First-principles data

GGA-PBEsol predicts that a sheet of In4Ga2Se5S (remark: doubtful) has an ionization energy of 5.99 eV. r²SCAN predicts that KMgBi [#129] has a theoretical smallest direct gap of 0.967 eV. In the lab, it shows a band gap of 0.02 eV (single crystal, 5.2 K, scanning tunnelling spectroscopy). WC predicts that Sn2ZnO3 [C2/m] has a hole mass (harmonic mean over directions) of 0.802 m_e. LAK predicts that Nb3TaO8 [C222] (at 4 GPa) (remark: doubtful: the average over energy may be far from the value at the Fermi level itself, and can even change the other way) has a density of states within about 0.4 eV of the Fermi level of 0.159 states/eV per atom.